Simulation summary

| compound | space group | measured | theory | remark | formation enthalpy [eV atom⁻¹] |
|---|---|---|---|---|---|
| L12 SnPt3 | Pm-3m | formation enthalpy -200.8 kJ/mol (298 K, direct calorimetry) | PBEsol | - | -0.4 |
| Mn3SnC | R-3m | - | MACE-MPA-0 (machine-learned potential) | doubtful | -0.1 |